Calculated properties

ordered Sn0.5Si0.5O2 (P2_1/c) by PBEsol -> volume 10 Å³ per atom
ordered Rb0.5K1.5VO3 (P6_3/mcm) by PBE+U -> formation energy -2.0 eV per atom
FeSi-type ruthenium monosilicide (P2_13) by GW (G0W0@PBE) (remark: doubtful: the step to a band edge, which was taken from another method's bands, may not hold here) -> calculated band gap 0.4 eV; vs experiment: band gap 0.26 eV (electrical transport)
ordered Sn0.125Ge0.125Si0.75 (R3m), +2.4% isotropic strain within the (0001) plane by PBE -> volume 23 Å³ per atom
Ga2AlPAs2 (I-4m2) by PBEsol -> formation energy -0.4 eV per atom
In2GaSe3, sheet by GLLB-SC -> calculated band gap 2.9 eV
Al3As2Sb (I-4m2), -1.5% uniaxial strain parallel to [001] by r²SCAN -> electron effective mass 0.35 electron masses
CaCl2-type CaBr2 (Pnnm), -1.2% biaxial strain in the (100) plane by PBEsol (remark: without LO-TO splitting) -> highest zone-center phonon 219 cm⁻¹
alpha-lithium aluminate by GW (G0W0@PBE) -> calculated band gap 8.9 eV
Al2B2N3As (R3m), at 1 GPa by PBE+D3(BJ) -> density of states within about 0.2 eV of the Fermi level 0.097 states/eV per atom
bcc molybdenum by PET-OMAD-S (machine-learned potential) -> bulk modulus 259 GPa; vs experiment: bulk modulus 273 GPa (bcc, powder, 300 K, synchrotron XRD in diamond anvil cell)
Fe3Co (Pm-3m), at the lattice parameters of Fe3Pt by PBEsol -> magnetic moment 2.4 μB per atom; vs experiment: unstrained Fe3Co (phase not stated): saturation moment per atom 2.5 μB (approximate peak value of Fe-Co alloys near this composition)
SnSSe (Cc) by GLLB-SC (remark: doubtful) -> hole mass (harmonic mean over directions) 0.679 m_e
RuCoNiSi6 (I4mm), at 3 GPa by PBEsol -> change in volume -1.606 %
PdPt3SiGe3 (Pm), -0.5% isotropic strain within the (001) plane by PET-OMAD-S (machine-learned potential) -> energy relative to the unstrained cell 0.541 meV/atom, mean in-plane stress, positive in tension -1.123 GPa
ordered Hf0.5Ti1.5N (Pmn2_1), -2.4% isotropic strain within the (001) plane by PBEsol -> volume 12 Å³ per atom